Computed values

Calculations on K3TaO8 in I-42m with DFT-PBEsol yield a length of lattice vector a of 6.775 angstrom and a unit-cell edge length c of 7.774 angstrom. Measurements on it find a = 6.8 Å (powder X-ray diffraction). Calculations on a substitutional B dopant in Ge in Ia-3 (1/32 substitution) with PET-OMAD-S (machine-learned potential) yield a substitution energy E_sub of 0.86 eV. Calculations on the HfGeTe4 (110) surface in Cmc21 (11.5 Å slab) with DFT-PBEsol yield an electron affinity χ of 4.22 eV. Calculations on a Ge-for-P substitution in zinc-blende BP (1/27 substitution) with DFT-PBE yield a substitution energy E_sub of 2.27 eV. With DFT-PBE, we obtain for a two-dimensional structure of Zr2TiSe6 an electron affinity χ of 5.26 eV. With DFT-PBE, we obtain for InAlPAs in P3m1 a volume of 24.8 Å³ per atom. With HSE03, we obtain for the orthorhombic MgGeN2 (100) surface (11.0 Å slab) a theoretical minimum vertical band gap of 2.374 eV. As measured, MgGeN2 (Pna21) has a band gap of 4.28 eV (film, optical transmittance). Calculations on a sheet of Mo2S3Se in P2/m (1 layer) with DFT (r2SCAN) (remark: doubtful) yield an ionization potential (IP) of 5.72 eV. With DFT (LDA), we obtain for the Au (100) surface in I4/mmm (5.1 Å slab) a mean nearest-neighbor separation of 2.763 angstrom, a slab thickness between the outermost nuclei of 3.271 angstrom and a minimum atomic pair distance r_min of 2.763 angstrom. With DFT-PBEsol, we obtain for HfZrSiGeO8 in Pm (remark: doubtful: it includes the strain energy of another functional's geometry) an energy of mixing ΔE_mix (reference states: HfZrSi2O8 and HfZrGe2O8, both in space group Pm) of 15.56 meV/atom. With DFT-PBE, we obtain for Sc3In2N5 in C2/m a B0 of 182 GPa. Calculations on a two-dimensional structure of VSSe in P3m1 (3 ML) with DFT-PBEsol (remark: doubtful) yield an electron work function of 4.98 eV. With DFT (LDA), we obtain for neutral antisite Cd on the Zn sublattice in Cd3ZnS4 in P1 (32-atom host supercell) a mean radial shift ⟨Δr⟩ of the defect's first neighbours (negative if inward) of 0.165 angstrom and a greatest distance moved by any host atom of 0.175 angstrom. With DFT-PBEsol, we obtain for a Ta-for-W substitution (site 1 of 2) in TiW4Ru5 in P4/mmm (12.5% Ta-doped) a DOS within ~0.4 eV of EF of 0.877 states/eV per atom. Calculations on alpha-Ta2C with DFT-PBE yield a length of lattice vector a of 3.124 angstrom, a unit-cell edge length c of 4.962 angstrom, a calculated density of 14.80 g cm⁻³, a mean nearest-neighbor separation of 2.197 angstrom and a minimum atomic pair distance r_min of 2.197 angstrom. When it is measured, a = 3.091 Å (α, hexagonal) and the density is 15 g/cm³. With DFT (LDA), we obtain for CsRbPdCl6 in F-43m (remark: doubtful: it includes the strain energy of another functional's geometry) an E_form of -1.51 eV atom⁻¹. With PBE0@PBE, we obtain for SnGeSe2 in Pmc21 a theoretical Eg of 1.71 eV. Calculations on the (0001) surface of Cu3Sn in P63/mmc (8.4 Å film) with r2SCAN+SOC (remark: doubtful: it includes the strain energy of another functional's geometry) yield a surface formation energy of 1.02 J/m2. With rSCAN, we obtain for a neutral Li interstitial in defect chalcopyrite CdIn2Te4 in I-4 (35-atom cell, from the pure elements) (remark: doubtful: it includes the strain energy of another functional's geometry) a defect formation energy of -0.60 eV. Calculations on a neutral Sn vacancy in HfSn3S8 in R-3m (24-atom cell, from the pure elements) with DFT (r2SCAN) yield a defect formation energy of 2.78 eV. Calculations on an Au-for-Ni substitution (next to 4 Fe, 4 Ni and 4 Pt) in MnFe2Pt4Ni5 in P4mm (20% Au-doped) with DFT-PBE yield a DOS within ~0.4 eV of EF of 0.907 states/eV per atom, a DOS spin polarization near EF of -38.51 %, a total spin magnetic moment of the cell of 13.47 μ_B and a maximum local spin moment of 3.366 μ_B. Calculations on a neutral H interstitial in Ir4ZnAlB4 in C2/m (30-atom cell) with PW91 yield a DOS within ~0.4 eV of EF of 0.212 states/eV per atom. With DFT-PBE, we obtain for the (0001) surface of K3Sb in P63/mmc (21.4 Å film) an ionization potential (IP) of 2.36 eV. Measurements on K3Sb (phase not stated) find an ionisation energy of 2.6 eV (film, effective photoemission threshold of photocathode). Calculations on the ZrTiSi4 (110) surface in F222 (6.4 Å slab) with DFT-PBEsol yield a surface formation energy of 2.25 J/m2. Calculations on BiSbV2O8 in P422 with DFT (r2SCAN) yield a volume of 12.2 Å³ per atom. With DFT (r2SCAN), we obtain for the rock-salt CdO (001) surface (14.1 Å slab) an electron affinity χ of 4.74 eV. With HSE06@PBE, we obtain for a two-dimensional structure of PbSnO2 in Pmma (2 ML) an electron affinity χ of 2.75 eV. With MACE-MPA-0 (machine-learned potential), we obtain for SrCa3Pb2Ti2O12 in P-4 a volume of 13.2 Å³ per atom. With DFT-PBE, we obtain for rock-salt ZnO in Fm-3m a length of lattice vector a of 4.338 angstrom, a calculated density of 6.619 g cm⁻³, a mean nearest-neighbor separation of 2.169 angstrom and an average bond length from Zn to its 6 closest atoms of 2.169 angstrom. In the lab, it shows a = 4.28 Å (NaCl type) and a density of 6.91 g/cm³ (rock salt). Calculations on neutral antisite Co on the Al sublattice (14-fold site) in Ru2CoNiAl4 in R-3m (32-atom host supercell) with DFT-PBEsol yield a mean radial shift ⟨Δr⟩ of the defect's first neighbours (negative if inward) of -0.014 angstrom and a greatest distance moved by any host atom of 0.029 angstrom. Calculations on the B1 ScN (001) surface (9.0 Å slab) with DFT-PBE yield an electron affinity χ of 3.44 eV. With DFT-PBEsol, we obtain for the NbS2 (100) surface in P42/mnm (9.0 Å slab) an electron work function of 5.49 eV.